Calculated properties

rhombohedral Sc₂SeTe₂ (R3̄m) was studied in rev-vdW-DF2, where its V/N equals 27 Å3/atom.

Sn4S4Te3Se (P3m1) was studied in PBEsol+D3, where its E_form equals -0.3 eV per atom.

Within DFT-PBEsol, a neutral copper vacancy in monoclinic CuAl₇ (P2/m) (32-atom cell) is found to have an average outward movement of the atoms coordinating the defect site of 0.011 angstrom and a max. displacement of host atoms of 0.113 angstrom.

Within DFT (LDA), a rhombohedral ScZnInO₄(112̄0) slab (R3m) (3.4 Å film) is found to have a calculated electronic band gap of 2.2 eV.

Within DFT (LDA), monoclinic InGaN₂ (Cm) is found to have a calculated electronic band gap of 0.6 eV. In the lab, In0.5Ga0.5N (alloy, wurtzite, P63mc) shows a band gap of 1.75 eV (film, 295 K, optical absorption).

spinel CdCr2Se4 (Fd-3m) was studied in r²SCAN0, where its calculated electronic band gap equals 2.1 eV. Measurements on CdCr2Se4 (Fd-3m) find a band gap of 1.3 eV (spinel, 298 K, approximate).

Within PET-OMat-S (machine-learned potential), a neutral selenium vacancy (site 2 of 4) in trigonal WMoS₂Se₂ (P3m1) (36-atom cell, from the pure elements) (remark: doubtful: it includes the strain energy of another functional's geometry) is found to have a defect formation enthalpy ΔHf of 2.5 eV.

Within DFT (LDA), a cubic MoAl₁₂(001) slab (Im3̄) (7.6 Å film) is found to have a calculated electronic band gap of 0.0 eV.

The (10-10) surface of NbMn (R-3m) (3.4 Å film) was studied in DFT (LDA) (remark: doubtful), where its work function equals 4.1 eV.

Within DFT (r2SCAN), a (001) slab of AgCl (about 11 Å thick) is found to have an electron affinity (EA) of 4.1 eV.

Within DFT (r2SCAN), a nanosheet of monoclinic MgCdCl₄ (C2/m) (2 layers) is found to have a calculated electronic band gap of 4.8 eV.

WMo3S8 (Pm) was studied in PBE+D3(BJ), where its mean spacing of neighbouring layers equals 5.998 angstrom.

Within DFT-PBE, an antimony dopant on a silicon site in FeSi-type RuSi (1 in 16) is found to have a substitution energy of 2.3 eV.

IrSn2 (Fm-3m) was studied in DFT-PBEsol, where its electronic density of states near the Fermi level (within about 0.4 eV) equals 0.413 states/eV per atom.

Within DFT-PBEsol, a tetragonal Fe₄Ni(110) slab (I4/m) (8.9 Å film) is found to have an avg. NN distance rNN of 2.400 angstrom, an extent of the slab's atomic coordinates along the surface normal of 7.804 angstrom and a closest atom–atom distance of 2.385 angstrom.

A phosphorus dopant on a sulfur site (site 3 of 3) in orthorhombic Sn₂S₃Se (Imm2) (1 in 12) was studied in r²SCAN+rVV10 (remark: doubtful: it includes the strain energy of another functional's geometry), where its substitution energy equals 2.3 eV.

A neutral cadmium vacancy in tetragonal CdZnSe₂ (P4̄m2) (32-atom cell) was studied in DFT (LDA) (remark: doubtful: the moment doesn't fit the electron count, so bands are partly filled on this k-mesh), where its total spin magnetic moment of the cell equals 0.797 μB and its largest on-site spin moment equals 0.121 μB.

The (100) surface plane of bridgmanite (MgSiO₃) (7.4 Å film) was studied in DFT-PBEsol, where its avg. NN distance rNN equals 1.780 angstrom, its extent of the slab's atomic coordinates along the surface normal equals 6.859 angstrom and its closest atom–atom distance equals 1.663 angstrom.

cubic perovskite SrFeO3 (Pm-3m) was studied in DFT (LDA), where its electronic density of states near the Fermi level (within about 0.4 eV) equals 0.250 states/eV per atom, its spin polarization around the Fermi energy equals -30.16 % and its largest on-site spin moment equals 2.680 μB. In the lab, SrFeO3 (Pm-3m) shows an ordered moment of 2.7 μB (perovskite, for Fe, 77 K, helical spin structure).

orthorhombic HfZrSi₂ (Pmc2₁) was studied in PET-MAD-S 1.6 (machine-learned potential) (remark: without LO-TO splitting), where its highest Γ-point phonon frequency equals 402 cm-1.

Within PBEsol+D3(BJ), alpha-LiAlO₂ (R3̄m) (under -0.75% of biaxial strain in the (0001) plane ({111} on the underlying cubic axes)) is found to have a calculated largest gap near EF of 6.537 eV and a calculated HOMO-LUMO gap of 6.537 eV.

Within MACE-MPA-0+D3(BJ) (machine-learned potential), a neutral aluminum-on-scandium antisite in rhombohedral ScAlN₂ (R3̄m) (under +2% of biaxial strain in the (0001) plane ({111} on the underlying cubic axes), 32-atom cell, from the pure elements) is found to have a defect formation enthalpy ΔHf of 1.7 eV.

orthorhombic Co₃Ag (Pmmn) was studied in LDA (VWN), where its electronic density of states near the Fermi level (within about 0.2 eV) equals 1.185 states/eV per atom, its spin polarization around the Fermi energy equals -73.80 % and its largest on-site spin moment equals 1.692 μB.

Within DFT-PBEsol, an orthorhombic In₂Al₃As₅(100) slab (Imm2) (8.3 Å film) is found to have a specific surface energy of 0.7 J m⁻².

Within DFT-PBE, an indium dopant on a tungsten site in a sheet of WMoS₄ (1 in 6) (remark: doubtful: the moment doesn't fit the electron count, so bands are partly filled on this k-mesh) is found to have a total spin magnetic moment of the cell of 1.495 μB and a largest on-site spin moment of 0.194 μB.

Within DFT-PBEsol, a neutral Sc vacancy in Sc2InN3 (I4/mmm) (30-atom cell) (remark: doubtful: the moment doesn't fit the electron count, so bands are partly filled on this k-mesh) is found to have a total spin magnetic moment of the cell of 1.91 μB and a largest on-site spin moment of 0.169 μB.

Br substituting for Se (next to 6 Sb) in BiSb3Se3Te3 (Cm) (1 in 9) was studied in PBE+D3(BJ), where its substitution energy equals 0.0 eV.

Within DFT-PBEsol, a zinc dopant on an aluminum site in rhombohedral In₃AlO₆ (R3) (1 in 4) is found to have a total spin magnetic moment of the cell of 1 μB and a largest on-site spin moment of 0.126 μB.

an orthorhombic SrSnS₃(010) slab (Pnma) (5.8 Å film) was studied in DFT (LDA), where its valence band maximum below the vacuum level equals 6.3 eV.

A niobium dopant on a tantalum site in hexagonal Ba₄Ta₂O₉ (P6₃/m) (1 in 4) was studied in DFT (r2SCAN), where its substitution energy equals 0.6 eV.

Within PBEsol+D3, an orthorhombic InGaAlAs₃(100) slab (Imm2) (6.2 Å film) is found to have a valence band maximum below the vacuum level of 5.0 eV.

Within DFT-PBE, a rhombohedral LuScPt₂Bi₂(112̄0) slab (R3m) (4.7 Å film) (remark: doubtful: the gap is so narrow that the bands may be crossed or inverted) is found to have a calculated electronic band gap of 0.0 eV.